Calculated properties

| Crystal | Space group | Case | measured | Theory | Remark | Result |
|---|---|---|---|---|---|---|
| tetragonal Mg₂ZnO₃ | I4/mmm | +1.6% uniaxial deformation along [001] | - | AM05 | - | V/N 9.7 Å³ per atom |
| rhombohedral Cu₂CrBr₆ | R3̄ | - | - | rVV10 | - | ΔH_f -0.75 eV atom⁻¹ |
| Ti4AlC2As | P-6m2 | - | - | r2SCAN | - | ab-plane electron-phonon resistivity at 300 K 28.50 μΩ·cm; c-axis electron-phonon resistivity at 300 K 52.83 μΩ·cm; electron-phonon coupling strength λ 0.483; electronic mean free path ℓ at 300 K 5.052 nm |
| tetragonal Mg₂Zr₂Li | I4/mmm | - | - | r2SCAN | doubtful | mean nearest-neighbour distance 3.051 Å; lattice parameter c 21.35 Å |
| orthorhombic BaCa₄Bi₂O₂ | Pmm2 | - | - | r2SCAN | doubtful: the cell and its end members may not have kept one structure | enthalpy of mixing ΔH_mix from the P4/mmm end members Ba₅Bi₂O₂ and Ca₅Bi₂O₂ 56.60 meV per atom |
| orthorhombic TaMo₂N₃ | Amm2 | - | - | r2SCAN | - | V/N 10.3 Å³ per atom |
| Mg4SSe2Te | P-4m2 | -0.8% uniaxial strain along [110] | - | r2SCAN | - | calculated energy band gap 2.55 eV |
| rhombohedral Cd₂Hg₂STe₃ | R3m | - | - | MACE-MPA-0 (machine-learned potential) | - | V/N 34.4 Å³ per atom |
| cubic Ti₆PtAu | Pm3̄ | - | - | MS-B86bl | - | V/N 16.2 Å³ per atom |
| cubic CrRh₃ | Pm3̄m | - | - | rVV10+SOC | - | density of electronic states g(E) within roughly 0.2 eV on either side of the Fermi level 0.981 states/eV per atom; largest local spin magnetic moment μ_spin 1.800 Bohr magnetons; maximum absolute local orbital moment 0.022 Bohr magnetons |
| HgZn2SeTe2 | Imm2 | -0.5% uniaxial strain along [010] | - | Stillinger-Weber (force field) | - | softest optical mode frequency at q = 0 (negative if unstable) 55.12 cm^-1 |
| Mo3SSe4Te | Cm | - | - | PET-OMat-S+D3(BJ) (machine-learned potential) | - | shear modulus (VRH average) 33.32 GPa; VRH-averaged elastic modulus E 82.35 GPa; Poisson's ratio from the Hill-averaged bulk and shear moduli 0.236 |
| ScKF4 | P4/mmm | - | - | r2SCAN | - | density ρ 3.296 g/cm³; mean nearest-neighbour distance 2.240 Å; cell length a 3.617 Å; lattice parameter c 6.165 Å; K-site bond length averaged over the 8 nearest neighbours 2.617 Å |
| tetragonal MnFe₂ZnN | P4/mmm | - | - | rMS-RPBEl | - | density of electronic states g(E) within roughly 0.2 eV on either side of the Fermi level 0.526 states/eV per atom; spin polarization near the Fermi level -43.84 %; largest local spin magnetic moment μ_spin 3.325 Bohr magnetons |
| tetragonal MgTeO₄ | I4̄ | constrained to the MgSeO₄ lattice | - | HSE06+BSE | - | binding energy E_b of the lowest-energy direct exciton 2.691 eV; excitation energy of the lowest-lying bright excitonic state 3.327 eV |
| tetragonal Li₂GaVO₄ | I4̄ | - | - | r2SCAN+SOC | - | total magnetic moment per atom 0.25 Bohr magnetons per atom |
| Y2AlInO6 | Cm | -3% biaxial strain in the (100) plane | - | r2SCAN | without LO-TO splitting | highest-frequency Γ mode without LO–TO splitting 789 cm^-1 |
| tetragonal ZrGeO₄ | I4₁/a | +1.6% biaxial (100) strain at constant perpendicular cell length | - | rigid-ion Morse (force field) | - | strain energy 8.869 meV per atom; average in-plane stress (tensile positive) 7.984 GPa |
| MoN | P63/mmc | -1.2% biaxial strain in the (11-20) plane | unstrained MoN (P63mc): volume = 10.01 Å³/atom (diffraction) | r2SCAN | - | V/N 9.8 Å³ per atom |
| orthorhombic Pb₂ZnSSe₂ | Imm2 | - | - | AM05 | - | Debye temperature from elastic constants 168.1 K |
| tetragonal SrHfO₃ | - | +1% (001) biaxial strain | - | HSE06+BSE | - | binding energy E_b of the lowest-energy direct exciton 0.557 eV; refractive index n at 589 nm with electron-hole interaction 2.125 |
| tetragonal NaZnAsO₄ | I4̄ | - | - | PBEsol+D3(BJ) | doubtful | hole conductivity effective mass (directional harmonic mean) 2.997 m_e |
| PdCoO₂ delafossite | - | +0.8% (101̄0) biaxial strain | - | PBEsol | - | density of electronic states g(E) within roughly 0.2 eV on either side of the Fermi level 0.177 states/eV per atom; mean Fermi speed 4.891 10⁵ m/s; strain energy 1.846 meV per atom; average in-plane stress (tensile positive) 3.684 GPa |
| tetragonal MgCu₂HfTe₄ | I4̄2m | -3% biaxial (001) strain at constant perpendicular cell length | - | PBEsol | - | strain energy 19.01 meV per atom; average in-plane stress (tensile positive) -3.735 GPa |
| tetragonal Sc₂Au₄Cu₂B | I4/mmm | - | - | PBEsol | - | density of electronic states g(E) within roughly 0.2 eV on either side of the Fermi level 0.462 states/eV per atom |
| Hf2N2Te | Immm | - | - | r2SCAN | - | V/N 19.0 Å³ per atom |
| CoSn-type NiIn | - | - | - | PBEsol+DMFT | - | largest persistent d-electron local moment in the paramagnet 0.059 Bohr magnetons; largest unscreened (instantaneous) d-shell local moment 0.983 Bohr magnetons; ratio of the quasiparticle effective mass to the band mass 1.311 |
| MnIn | P4/mmm | - | - | r2SCAN | - | density of electronic states g(E) within roughly 0.4 eV on either side of the Fermi level 0.601 states/eV per atom; spin polarization near the Fermi level -42.72 %; maximum zone-centre vibrational frequency of the computational cell 209.6 cm^-1; largest local spin magnetic moment μ_spin 3.975 Bohr magnetons |
| tetragonal Cu₂InGaS₄ | I4̄ | - | - | HSE06 | - | calculated energy band gap 1.71 eV |
| monoclinic RbAlS₂ | C2/c | - | - | r2SCAN+D4 | - | conduction-band effective mass 0.34 m_e |
| InGaAlBSb4 | I-4 | - | - | SOGGA | doubtful: it includes the strain energy of another functional's geometry | ΔH_f 0.14 eV atom⁻¹ |
| tetragonal AlSc₂Hf | P4/mmm | - | - | HSE06 | - | ΔH_f -0.24 eV atom⁻¹ |